Computed values

Measurements on HfPt (Pm-3m) find a volume of 16.85 Å³/atom (diffraction). At the GGA-PBEsol level, B33 HfPt in Cmcm shows a V/N of 18.3 Å³ per atom.
According to r²SCAN, MgZnAl in #107 has an electrical resistivity at 300 K of 5.5 uOhm cm.
According to r²SCAN, BaIrNiCu in #160 (+1.6% (0001) biaxial strain) has an ε⊥ (normal to the (0001) plane) of -0.573 %.
According to SG4, BaNiSn3 in #107 (+2% (001) biaxial strain, out-of-plane dimension fixed) has an electronic DOS in a window of about ±0.2 eV centered on the Fermi energy of 0.392 states/eV per atom, a total energy per atom referenced to zero strain of 9.044 meV atom⁻¹ and a ⟨σ∥⟩ (tension positive) of 2.803 GPa.
At the TM level, L12 NiPt3 in #221 shows an electronic DOS in a window of about ±0.2 eV centered on the Fermi energy of 1.487 states/eV per atom, an average Fermi velocity of 3.029 10⁵ m/s and a max. atomic spin moment ms of 0.818 μB.
At the GGA-PBEsol level, Ba3SrHf2S8 in C2 shows a static dielectric constant of 10.2.
When Ga4Se3S (alloy, P-6m2) is measured, the highest zone-centre phonon is 324.9 cm⁻¹ (300 K, Raman scattering). According to rVV10, Ga4Se3S in #8 (remark: without LO-TO splitting) has a highest Γ-point phonon frequency of 304 cm^-1.
According to HSE, MgCd2Se2Te in #44 has a calculated bandgap energy of 1.98 eV.
According to GGA-PBEsol, LaTe2 (lanthanum ditelluride) in #12 has a calculated direct gap Eg,dir of 0.879 eV.
According to r²SCAN, Zr3C2 in #160 has a ρλ along the c-axis of 41.88 10⁻¹⁶ Ω m².
At the HISS level, MoN2F4 in P-1 (-1.6% uniaxial strain along [100]) shows a calculated bandgap energy of 3.31 eV.
According to GGA-PBEsol, MgHg3Ir2Cu6 in #160 has an electronic DOS in a window of about ±0.4 eV centered on the Fermi energy of 0.439 states/eV per atom, a Hill-averaged shear modulus GH of 45.87 GPa, an E_Hill of 124.8 GPa, a highest phonon frequency at q = 0 for the cell used in the calculation of 314.9 cm^-1, a mixing energy relative to Mg2IrCu3 and Hg2IrCu3 in the R-3m structure of -22.67 meV atom⁻¹ and a Poisson's ratio (Voigt–Reuss–Hill average) of 0.360.
According to MACE-MPA-0 (machine-learned potential), CsRbHOCl in #1 (+1.5% (001) biaxial strain) has a V/N of 29.3 Å³ per atom.
According to GGA-PBEsol, W4Nb3 in #166 (at the lattice parameters of Ta4Nb3) has a calculated bandgap energy of 0.00 eV.
At the HSE level, Ga3VO7 in R3m (+1% biaxial strain in the (11-20) plane) shows a calculated bandgap energy of 4.98 eV.
At the r²SCAN level, Al7P4As3 in #160 (remark: without LO-TO splitting) shows a highest Γ-point phonon frequency of 473 cm^-1.
According to r²SCAN, Ba2CuSi in #160 (at the lattice parameters of Ba2PtSi) has an electronic DOS in a window of about ±0.2 eV centered on the Fermi energy of 0.656 states/eV per atom, an average Fermi velocity of 3.232 10⁵ m/s, an unscreened plasma energy averaged over polarisation directions of 2.430 eV, an in-plane Drude plasma frequency of 2.717 eV, a bare c-axis plasma frequency ωp,c of 1.716 eV and a ρλ along the c-axis of 57.80 10⁻¹⁶ Ω m².
According to HSE, Hg4LaCd in #123 (at the lattice parameters of Mg4LaCd) has a calculated bandgap energy of 0.00 eV.
According to AK13, Ca2SnGeSe4 in #10 has a direction-averaged optical dielectric constant of 8.277 and a polarization-averaged long-wavelength refractive index of 2.877.
According to SevenNet-l3i5 (machine-learned potential), Li2SrSiO4 (lithium strontium orthosilicate) in #121 has a ΔEf of -2.67 eV atom⁻¹.
According to LAK, MgMoAu2 in #123 (at the lattice parameters of MgMoIr2) has an electronic DOS in a window of about ±0.2 eV centered on the Fermi energy of 0.408 states/eV per atom and an average Fermi velocity of 5.836 10⁵ m/s.
At the DD-r²SCANH level, Zr2Sn2PtS10 in #164 shows a calculated bandgap energy of 1.54 eV.
At the r²SCAN level, Pb3SnSeTe3 in P4/mmm (remark: without LO-TO splitting) shows a highest Γ-point phonon frequency of 120 cm^-1.
At the GGA-PBEsol level, Sn2SeTe in #59 shows a V/N of 28.7 Å³ per atom.